DFT results

BaCdAu2Ga [I-4m2, No. 119] by r²SCAN -> resistivity ρ at 300 K 34.5 μΩ-cm
NbIrCo2 [P4/mmm, No. 123], biaxial ε_∥ = -0.8%, (110) plane by PBEsol -> resistivity ρ at 300 K 11.8 μΩ-cm
In3GaSe3S [R3m, No. 160], at p = 2 GPa by r2SCAN+D3(BJ) -> relative volume variation -5.758 %
Si2Ge3C [Imm2, No. 44], biaxial ε_∥ = +1%, (001) plane by r²SCAN -> density of electronic states g(E) within roughly 0.2 eV on either side of the Fermi level 0.023 states/eV per atom, E(ε) − E(0) 2.146 meV per atom, half-trace of the in-plane stress tensor (compression negative) 1.899 GPa
NaLiGa2Te4 [I-4, No. 82] by r2SCAN+D3(BJ) -> static dielectric constant ε_0 8.9
Ti3Cu2 [I4/mmm, No. 139] by r²SCAN -> density of electronic states g(E) within roughly 0.2 eV on either side of the Fermi level 1.042 states/eV per atom
LuCoC2 [Amm2, No. 38], +2.25% [001]/[010] shear strain by HSE06 -> calculated bandgap 0.00 eV; vs experimental value: unstrained LuCoC2 (Amm2): band gap 0 eV (a metal, no gap)
La2IrNi [R3m, No. 160] by HSE06+D3(BJ) (remark: doubtful) -> ⟨v_F⟩ 3.130 10⁵ m/s
BaLi2Se2 [I4/mmm] by PET-OMAD-S (machine-learned potential) -> average volume per atom 22.4 Å³/atom
In2GaAlP4 [P3m1, No. 156], at p = 6 GPa by HSE06 -> calculated bandgap 1.73 eV; vs experimental value: Al0.25Ga0.25In0.5P (alloy, F-43m) at ambient pressure: band gap 2.25 eV (disordered alloy, at direct-indirect crossover composition)
NaAg3HfSe4 [P-43m] by LDA -> elastic stiffness coefficient c44 7.14 GPa, Poisson's ratio (Hill) 0.383, aggregate compressional wave velocity V_P 3.036 km s⁻¹, transverse elastic wave velocity in the polycrystal 1.323 km s⁻¹, Debye temperature (elastic) 151.1 K
BaSO4 (barium sulfate) [I41/amd, No. 141] by PBEsol (remark: without LO-TO splitting) -> highest optical phonon frequency at Γ 1069 cm⁻¹; vs experimental value: BaSO4 (Pnma): highest zone-centre phonon 1167 cm⁻¹ (Raman)
SrAgRhH6 [F-43m, No. 216] by r²SCAN -> calculated bandgap 2.87 eV
Sn5GeSi3C [Cm], at 0.5 GPa by PET-MAD-S 1.6 (machine-learned potential) (remark: without LO-TO splitting) -> highest optical phonon frequency at Γ 564 cm⁻¹
Zr4S5Se3 [Pm, No. 6] by rVV10 -> lowest zone-centre optic mode frequency (negative when imaginary) 26.56 cm⁻¹
TiIr [Cmmm, No. 65], biaxial ε_∥ = -1.5%, (001) plane by MACE-MPA-0 (machine-learned potential) (remark: without LO-TO splitting) -> highest optical phonon frequency at Γ 297 cm⁻¹